GFN1-xTB (tight binding) predicts that TaW2MoSe8 [Pmm2] (remark: without LO-TO splitting) has a top zone-centre optical mode of 301 cm^-1.

GFN1-xTB (tight binding) predicts that 3C-SiC [F-43m] (-1% uniaxial strain along [001]) (remark: without LO-TO splitting) has a top zone-centre optical mode of 692 cm^-1. In the lab, unstrained SiC (3C (zinc blende), F-43m) shows a highest zone-centre phonon of 797.5 cm⁻¹ (292 K, FTIR reflectance).

PET-OMat-S (machine-learned potential) gives TaWCSi [R3m] (remark: without LO-TO splitting) a top zone-centre optical mode of 666 cm^-1.

MACE-MPA-0 (machine-learned potential) predicts that HfSiC2 [P3m1] (remark: without LO-TO splitting) has a top zone-centre optical mode of 716 cm^-1.

SevenNet-0 (machine-learned potential) gives BaPbF$_2$I$_2$ [R$\bar{3}$m] (remark: without LO-TO splitting) a top zone-centre optical mode of 216 cm^-1.

GGA-PBEsol gives trinickel aluminide [Fm$\bar{3}$m] (remark: without LO-TO splitting) a top zone-centre optical mode of 334 cm^-1.

PET-OMat-S (machine-learned potential) gives LaPt$_3$B [P6/mmm] (remark: without LO-TO splitting) a top zone-centre optical mode of 520 cm^-1.

PET-OMAD-S (machine-learned potential) gives molybdenum mononitride [P6$_3$/mmc] (biaxially strained by -2.4% in the (0001) plane) (remark: without LO-TO splitting) a top zone-centre optical mode of 640 cm^-1.

PBE+D3(BJ) predicts that WSSe [Pm] (biaxially strained by -3.6% in the (001) plane) (remark: without LO-TO splitting) has a top zone-centre optical mode of 433 cm^-1. In the lab, WSSe (Janus 2H-type monolayer, P3m1) shows a highest zone-centre phonon of 423 cm⁻¹ (monolayer, 10 K, Raman).

GFN1-xTB (tight binding) gives wurtzite boron monophosphide [P6$_3$mc] (under an applied pressure of 2.5 GPa) (remark: without LO-TO splitting) a top zone-centre optical mode of 802 cm^-1. In experiments on BP (zinc blende, F-43m) at ambient pressure, the highest zone-centre phonon is 794 cm⁻¹ (300 K, Raman scattering).

PET-OMat-S (machine-learned potential) predicts that 2H-metallic silver (biaxially strained by -1.2% in the (10$\bar{1}$0) plane) (remark: without LO-TO splitting) has a top zone-centre optical mode of 164 cm^-1.

r²SCAN predicts that HgIn [P$\bar{6}$m2] (remark: without LO-TO splitting) has a top zone-centre optical mode of 105 cm^-1.

GFN1-xTB (tight binding) gives diamond-cubic Ge [Fd-3m] (remark: without LO-TO splitting) a top zone-centre optical mode of 228 cm^-1. As measured, it has a highest zone-centre phonon of 300.5 cm⁻¹ (diamond cubic, 300 K, micro-Raman spectroscopy).

GGA-PBEsol gives SrTi$_2$SnO$_6$ [Fm$\bar{3}$m] (remark: without LO-TO splitting) a top zone-centre optical mode of 823 cm^-1.

GGA-PBEsol gives ZrRu$_3$C [Pm$\bar{3}$m] (under an applied pressure of 6 GPa) (remark: without LO-TO splitting) a top zone-centre optical mode of 573 cm^-1.

vdW-DF gives tetragonal lead(II) titanate [P4mm] (remark: doubtful: it relaxed to a cell whose proportions differ from the given one's by over 8%; without LO-TO splitting) a top zone-centre optical mode of 738 cm^-1. Experimentally, it has a highest zone-centre phonon of 794 cm⁻¹ (tetragonal, single crystal, A1(LO3) mode, Raman).

SevenNet-0 (machine-learned potential) gives Hf2Nb2CrN5 [R3m] (remark: without LO-TO splitting) a top zone-centre optical mode of 597 cm^-1.

MACE-MPA-0+D3(BJ) (machine-learned potential) predicts that La$_2$SiGeO$_7$ [Cm] (remark: without LO-TO splitting) has a top zone-centre optical mode of 922 cm^-1.

GGA-PBE gives Au$_2$PbSb$_2$ [Cmcm] (remark: without LO-TO splitting) a top zone-centre optical mode of 208 cm^-1.

PET-MAD-S 1.6 (machine-learned potential) gives AgMo$_3$ [P4/mmm] (remark: doubtful: it relaxed to a cell whose proportions differ from the given one's by over 8%; without LO-TO splitting) a top zone-centre optical mode of 214 cm^-1.

MACE-MPA-0+D3(BJ) (machine-learned potential) predicts that lithium scandium oxide [P4$_1$2$_1$2] (remark: without LO-TO splitting) has a top zone-centre optical mode of 630 cm^-1.

GGA-PBE predicts that Ba$_2$Ag$_2$CSe [P$\bar{6}$m2] (remark: without LO-TO splitting) has a top zone-centre optical mode of 191 cm^-1.

LDA predicts that rock-salt ScP [Fm-3m] (remark: without LO-TO splitting) has a top zone-centre optical mode of 332 cm^-1.

MACE-MPA-0 (machine-learned potential) predicts that Rb2Ca2AsSb [P4mm] (remark: without LO-TO splitting) has a top zone-centre optical mode of 189 cm^-1.

WC gives PtAs$_2$O$_6$ [P$\bar{3}$1m] (remark: without LO-TO splitting) a top zone-centre optical mode of 532 cm^-1.

GGA-PBEsol gives α-aluminum(III) oxide (under an applied pressure of 10 GPa) (remark: without LO-TO splitting) a top zone-centre optical mode of 781 cm^-1. When Al2O3 (corundum, R-3c) at ambient pressure is measured, the highest zone-centre phonon is 751 cm⁻¹ (ceramic, Raman backscattering).

Tersoff (force field) predicts that ordered Si$_{0.5}$Ge$_{0.5}$ [P6$_3$mc] (remark: without LO-TO splitting) has a top zone-centre optical mode of 506 cm^-1. In experiments on Si0.5Ge0.5 (diamond-type random alloy, Fd-3m), the highest zone-centre phonon is 490 cm⁻¹ (film, 300 K, Raman scattering).

SevenNet-0+D3(BJ) (machine-learned potential) gives BiScAl$_2$O$_6$ [P2$_1$/c] (remark: without LO-TO splitting) a top zone-centre optical mode of 809 cm^-1.

GGA-PBEsol gives ScAu2 [I4/mmm] (remark: without LO-TO splitting) a top zone-centre optical mode of 219 cm^-1.

PET-OMat-S (machine-learned potential) gives Al$_3$V$_3$N$_8$ [P$\bar{6}$] (remark: without LO-TO splitting) a top zone-centre optical mode of 915 cm^-1.

CHGNet 0.3.0 (machine-learned potential) predicts that LiMg [P$\bar{6}$m2] (remark: without LO-TO splitting) has a top zone-centre optical mode of 275 cm^-1.

GGA-PBE gives Li$_3$AgCl$_3$Br [I4mm] (remark: without LO-TO splitting) a top zone-centre optical mode of 288 cm^-1.